Simulation summary

LDA predicts that a sheet of HfTiAs2Br2 (+2% biaxial strain in its plane) (remark: doubtful) has an ionization potential (IP) of 5.65 eV.
MACE-MPA-0 (machine-learned potential) gives dolomite-type CdMgC2O6 (R-3) a cell volume per atom of 10.7 Å^3/atom. Experimentally, it has a volume of 10.30 Å³/atom (diffraction).